{"formula": "Zr2SiGe", "sg": "Pmmm, #47", "xc": "r²SCAN", "remark": "doubtful", "mean Fermi velocity [10⁵ m/s]": 4.769}
{"formula": "CdZnSn2O6", "sg": "R3, #146", "case": "+2.25% uniaxial strain parallel to [0001]", "xc": "RPBE", "mean electron effective mass [electron masses]": 0.19}
{"formula": "Cs2AgSbI6", "sg": "P4/mmm, #123", "case": "at a pressure of 6 GPa", "xc": "WC", "volume [Å³ per atom]": 35.0}
{"formula": "BaSnS2", "sg": "P21/c", "case": "+1% uniaxial strain along [010]", "xc": "r²SCAN", "lattice constant a [Å]": 6.131, "lattice constant b [Å]": 12.45, "lattice constant c [Å]": 6.302, "density [g/cm³]": 4.450, "mean distance to the nearest neighbour [Å]": 2.711, "shortest distance from Ba to its first shell of neighbours [Å]": 3.170, "experimental value": "BaSnS2 (monoclinic, P21/c): a = 6.092, b = 12.162, c = 6.246 Å (P21/c setting, powder XRD, on the paper's own axes); unstrained BaSnS2 (monoclinic, P21/c): density 4.6298 g/cm³ (from X-ray cell)"}